Al4As3PO16 (I-4, No. 82), uniaxially strained by -3% along [001] by GGA-PBE → lattice constant a 7.359 Å, lattice constant c 14.75 Å, density 2.577 g/cm³, mean distance to the nearest neighbour 1.679 Å, shortest distance from Al to its first shell of neighbours 1.755 Å, longest distance from Al to its first shell of neighbours 1.766 Å
In2SbAsSeTe5 (Pm, No. 6), -1% (001) biaxial strain by PBE+D3(BJ) → lattice constant a 7.115 Å, lattice constant b 4.124 Å, lattice constant c 9.990 Å, density 6.669 g/cm³, mean distance to the nearest neighbour 2.880 Å, shortest distance from Te to its first shell of neighbours 2.772 Å
palladium platinum silicide PdPt3Si4 (Amm2, No. 38), uniaxially strained by +2% along [010] by GGA-PBEsol → lattice constant a 3.365 Å, lattice constant b 6.895 Å, lattice constant c 9.875 Å, density 11.65 g/cm³, mean distance to the nearest neighbour 2.428 Å, shortest distance from Pd to its first shell of neighbours 2.433 Å
IrCoAl4 (Cmmm), +1.5% uniaxial strain along [100] by GGA-PBEsol → lattice constant a 5.499 Å, lattice constant b 8.351 Å, lattice constant c 4.153 Å, density 6.253 g/cm³, mean distance to the nearest neighbour 2.478 Å, shortest distance from Ir to its first shell of neighbours 2.500 Å
cobalt nickel silicide CoNi3Si8 (Cmmm, No. 65) by GGA-PBEsol → lattice constant a 7.577 Å, lattice constant b 10.67 Å, lattice constant c 3.794 Å, density 4.976 g/cm³, mean distance to the nearest neighbour 2.301 Å, shortest distance from Si to its first shell of neighbours 2.287 Å
ordered W0.5Mo0.5Se2 (P-6m2, No. 187), +1.6% (0001) biaxial strain by PBE+D3(BJ) → lattice constant a 3.332 Å, lattice constant c 12.68 Å, density 8.114 g/cm³, mean distance to the nearest neighbour 2.542 Å, shortest distance from W to its first shell of neighbours 2.546 Å, longest distance from W to its first shell of neighbours 2.546 Å
pyrochlore Lu2Ti2O7 by GGA-PBEsol → lattice constant a 9.977 Å, density 7.459 g/cm³, mean distance to the nearest neighbour 2.005 Å [experiment: a = 10.026 Å (X-ray diffraction), density 7290 kg/m³]
PtPdGeSi (Pmn21), +1% uniaxial strain along [001] by GGA-PBE → lattice constant a 3.592 Å, lattice constant b 5.732 Å, lattice constant c 6.217 Å, density 10.44 g/cm³, mean distance to the nearest neighbour 2.493 Å, shortest distance from Si to its first shell of neighbours 2.442 Å
SnGeSi2O8 (C2, No. 5) by GGA-PBEsol → lattice constant a 7.105 Å, lattice constant b 7.095 Å, lattice constant c 7.241 Å, density 3.417 g/cm³, mean distance to the nearest neighbour 1.677 Å, β of the conventional cell 90.09 °
cubic perovskite AlBiO3 (Pm-3m, No. 221) by r²SCAN → lattice constant a 3.757 Å, density 8.890 g/cm³, mean distance to the nearest neighbour 2.034 Å [experiment: AlBiO3 (perovskite, R3c): density 8.201 g/cm³ (from unit-cell volume)]
Al3Ta3N8 (Pm), +1.5% biaxial strain in the (001) plane by GGA-PBEsol → lattice constant a 8.012 Å, lattice constant b 3.353 Å, lattice constant c 7.891 Å, density 6.476 g/cm³, mean distance to the nearest neighbour 1.904 Å, shortest distance from N to its first shell of neighbours 1.847 Å
indium gallium aluminum nitride InGaAlN3 (P3m1, No. 156), -1.5% (0001) biaxial strain by GGA-PBE → lattice constant a 3.242 Å, lattice constant c 8.216 Å, density 5.628 g/cm³, mean distance to the nearest neighbour 1.958 Å, shortest distance from Ga to its first shell of neighbours 1.972 Å, longest distance from Ga to its first shell of neighbours 1.986 Å
niobium zirconium oxide Nb3ZrO8 (I-42m, No. 121) by GGA-PBEsol → lattice constant a 5.011 Å, lattice constant c 10.12 Å, density 6.509 g/cm³
W3Ni2Al4 intermetallic (C222, No. 21) by GGA-PBEsol → lattice constant a 4.717 Å, lattice constant b 8.053 Å, lattice constant c 6.669 Å, density 10.19 g/cm³, mean distance to the nearest neighbour 2.532 Å
LaFe3B4O12 (R32), +0.75% biaxial strain in the (0001) plane by r²SCAN (remark: not the ground state) → lattice constant a 9.721 Å, lattice constant c 7.571 Å, density 4.355 g/cm³, mean distance to the nearest neighbour 1.520 Å, shortest distance from B to its first shell of neighbours 1.374 Å, longest distance from B to its first shell of neighbours 1.388 Å [experiment: unstrained LaFe3B4O12 (R32): a = 9.592, c = 7.597 Å (diffraction)]
calcium lanthanum gold silicide CaLaAuSi3 (Amm2, No. 38), -2.25% (001) biaxial strain by r²SCAN → lattice constant a 4.151 Å, lattice constant b 8.570 Å, lattice constant c 14.40 Å, density 5.968 g/cm³, mean distance to the nearest neighbour 2.635 Å, shortest distance from La to its first shell of neighbours 3.143 Å
ordered SrSe0.25S0.75 (Pm-3m, No. 221) by GGA-PBEsol → lattice constant a 6.039 Å, density 3.964 g/cm³, mean distance to the nearest neighbour 3.019 Å
europium rhodium antimonide Eu3Rh3Sb4 (I-43d, No. 220) by PBE+U → lattice constant a 10.01 Å
scandium gallium aluminum nitride ScGaAl2N4 (Cm, No. 8) by GGA-PBEsol → lattice constant a 11.74 Å, lattice constant b 3.220 Å, lattice constant c 5.584 Å, density 4.018 g/cm³, mean distance to the nearest neighbour 1.922 Å, β of the conventional cell 118.4 °
tungsten telluride WTe2, 2D sheet by GGA-PBEsol → lattice constant a 3.428 Å, lattice constant b 6.240 Å, mean distance to the nearest neighbour 2.728 Å, height between the outermost atoms 4.157 Å, shortest distance from W to its first shell of neighbours 2.691 Å, longest distance from W to its first shell of neighbours 2.821 Å
La2YAl3O9 (Cmmm), at 6 GPa by GGA-PBEsol → lattice constant a 5.246 Å, lattice constant b 15.72 Å, lattice constant c 3.706 Å, density 6.429 g/cm³, mean distance to the nearest neighbour 1.999 Å, shortest distance from Y to its first shell of neighbours 2.562 Å
rubidium potassium manganese fluoride Rb2KMnF6 (I4/mmm, No. 139) by PBE+U → lattice constant a 6.290 Å, lattice constant c 9.340 Å [experiment: a = 6.101, c = 9.16 Å (subcell; extra reflections indicate a superstructure, X-ray powder diffraction)]
ZnSiO3 (R32, No. 155), uniaxially strained by -3% along [0001] by GGA-PBEsol → lattice constant a 4.948 Å, lattice constant c 12.39 Å, density 5.366 g/cm³, mean distance to the nearest neighbour 1.830 Å, shortest distance from Si to its first shell of neighbours 1.782 Å, longest distance from Si to its first shell of neighbours 1.833 Å [experiment: unstrained ZnSiO3 (ilmenite, R-3): density 5.253 g/cm³ (X-ray density, powder X-ray diffraction)]
ruthenium cobalt silicide RuCo3Si4 (R3, No. 146) by GGA-PBEsol → lattice constant a 6.319 Å, lattice constant c 7.797 Å, density 7.210 g/cm³, mean distance to the nearest neighbour 2.307 Å, shortest distance from Si to its first shell of neighbours 2.289 Å, longest distance from Si to its first shell of neighbours 2.849 Å
TiNbAl6 (C2/m), -2.4% biaxial strain in the (100) plane by GGA-PBEsol → lattice constant a 9.432 Å, lattice constant b 3.726 Å, lattice constant c 7.460 Å, density 4.175 g/cm³, mean distance to the nearest neighbour 2.631 Å, shortest distance from Al to its first shell of neighbours 2.619 Å
lead titanium bismuth oxide Pb2TiBiO6 (Fm-3m, No. 225), at 4 GPa by GGA-PBEsol → lattice constant a 8.166 Å, density 9.357 g/cm³, mean distance to the nearest neighbour 2.142 Å, mean distance from the Ti site to its 6 nearest neighbours 1.926 Å
Mg2MnOsO6 (P21/c) by PBE+U → lattice constant a 5.071 Å, lattice constant b 5.266 Å, lattice constant c 9.302 Å, β of the conventional cell 121.8 °
Ba2CaWS6 (I4/m) by GGA-PBEsol → lattice constant a 6.877 Å, lattice constant c 10.24 Å, density 4.737 g/cm³, mean distance to the nearest neighbour 2.553 Å, shortest distance from S to its first shell of neighbours 2.357 Å, longest distance from S to its first shell of neighbours 2.402 Å
ordered Ta0.5Nb0.5W (P2/m, No. 10), uniaxially strained by -1.5% along [010] by GGA-PBE → lattice constant a 2.827 Å, lattice constant b 4.502 Å, lattice constant c 5.393 Å, density 15.74 g/cm³, mean distance to the nearest neighbour 2.774 Å, shortest distance from Ta to its first shell of neighbours 2.779 Å
TaWMo2S8 (Imm2), +1.2% biaxial strain in the (010) plane by r²SCAN+D3(BJ) → lattice constant a 3.249 Å, lattice constant b 24.40 Å, lattice constant c 5.633 Å, density 6.048 g/cm³, mean distance to the nearest neighbour 2.419 Å, shortest distance from Ta to its first shell of neighbours 2.440 Å
RhNi2Al6 (C2/m), at 15 GPa by GGA-PBE → lattice constant a 7.795 Å, lattice constant b 5.703 Å, lattice constant c 6.319 Å, density 4.903 g/cm³, mean distance to the nearest neighbour 2.380 Å, mean distance from the Ni site to its 10 nearest neighbours 2.449 Å
palladium nickel silicide Pd3Ni5Si8 (Cm, No. 8), uniaxially strained by -1.5% along [001] by GGA-PBE → lattice constant a 10.66 Å, lattice constant b 6.883 Å, lattice constant c 7.809 Å, density 6.549 g/cm³, mean distance to the nearest neighbour 2.331 Å, shortest distance from Si to its first shell of neighbours 2.263 Å